Calculated properties

| crystal | symmetry | system | theory | remark | calculated bandgap [eV] | lab value |
|---|---|---|---|---|---|---|
| MgHfCu2Ga2 | P-3m1, trigonal | - | HSE06 hybrid DFT | - | 0.00 | - |
| 2H-NbS2 | P63/mmc | -1.2% biaxial strain in the (0001) plane | r²SCAN+rVV10 | - | 0.00 | unstrained NbS2 (P63/mmc): band gap 0 eV (a metal, no gap) |
| TaZr3C2N2 | P-6m2, hexagonal | on the lattice of TaNb3C2N2 | PBEsol+SOC | - | 0.00 | - |
| SrYScTe4 | P2/m, monoclinic | - | evGW0@r²SCAN | - | 1.80 | - |
| Ga2TeS | R3m | at 1 GPa | HSE06+D3(BJ) | - | 1.16 | - |
| ordered Mg0.75Zn0.25O | P4/mmm, tetragonal | -3% uniaxial strain along [100] | HSE06 hybrid DFT | - | 4.48 | - |
| ordered Mg0.5Zn0.5O | P-4m2, tetragonal | +1% uniaxial strain along [001] | r2SCAN meta-GGA | - | 2.50 | Mg0.5Zn0.5O (alloy, P63mc): band gap 4.5 eV (film) |
| HfZr3P2 | I4mm | on the lattice of HfTi3P2 | TM | - | 0.00 | - |
| PdNiAgSn | I-4m2 | - | HSE06 hybrid DFT | - | 0.00 | - |
| CrNi2 | P6_3/mmc, hexagonal | on the lattice of CrRh2 | DFT (PBEsol) | - | 0.00 | - |
| bismuth tungstate | Aea2, orthorhombic | -1.5% uniaxial strain along [010] | r²SCAN+SOC | - | 2.47 | - |
| Cd6HfO8 | Fm-3m, cubic | - | HISS | - | 2.52 | - |
| potassium telluride | P4/nmm, tetragonal | - | WC | - | 1.85 | - |
| Li2ReCl6 | R-3, rhombohedral | - | HISS | - | 3.75 | - |
| Mg2AuGaSe4 | I-42m | - | MN15 | - | 3.26 | - |
| rubidium aluminate | I-42d, tetragonal | - | SCAN | - | 4.64 | - |
| TlBiF6 | R-3m, rhombohedral | - | HSE06 hybrid DFT | - | 3.14 | - |
| MnCo4Pd | P2/m, monoclinic | - | DFT-LDA | - | 0.00 | - |
| BaAuSi2P3 | P2_1/m, monoclinic | - | HISS | - | 1.67 | - |
| Hf2PbGeO8 | Cmm2, orthorhombic | on the lattice of Hf2SnGeO8 | DFT (PBEsol) | - | 1.61 | - |
| 2H-molybdenum ditelluride | - | at 2 GPa | HSE03 | - | 0.89 | MoTe2 (P63/mmc): band gap 0.85 eV (ionic gate spectroscopy) |
| Sn2PtS3Se3 | P3m1, trigonal | -2.4% uniaxial strain along [0001] | HSE06+D3(BJ) | - | 0.66 | - |
| Al3P2As | P3m1, trigonal | - | HSE12 | - | 2.27 | - |
| Al3GaC2O2 | Fmm2, orthorhombic | +1.6% uniaxial strain along [010] | DFT (PBEsol) | - | 1.04 | - |
| Ti3Mo2Al | P4/mmm, tetragonal | - | HSE06 hybrid DFT | - | 0.00 | - |
| Y2ZnAl3 | P3m1, trigonal | on the lattice of Y2ZnGa3 | r2SCAN meta-GGA | - | 0.00 | - |
| ordered ZnS0.625Te0.375 | P3m1, trigonal | - | M06-HF | - | 6.34 | - |
| zirconium monogermanide | Cmcm, orthorhombic | - | TM | - | 0.00 | ZrGe (Pnma): band gap 0 eV (metallic, no gap) |
| Ge7STe6 | R-3m, rhombohedral | - | HSE06 hybrid DFT | - | 0.43 | - |
| Ag2NaLiZn2Se4 | C222, orthorhombic | - | GW (G0W0 from PBEsol) | - | 1.93 | - |
| AgGeSiP3 | P1, triclinic | - | HSE06 hybrid DFT | doubtful | 0.41 | - |
| Sc5RuAl4 | P4/mmm, tetragonal | - | HSEsol | - | 0.00 | - |